Calculated properties

4H-GaSe, -2% uniaxial strain parallel to [11-20] by evGW0@r²SCAN → calculated Eg^dir 2.418 eV; vs measured: GaSe (P63mc): band gap = 3.0 eV (film, 2 layers, 77 K, scanning tunnelling spectroscopy)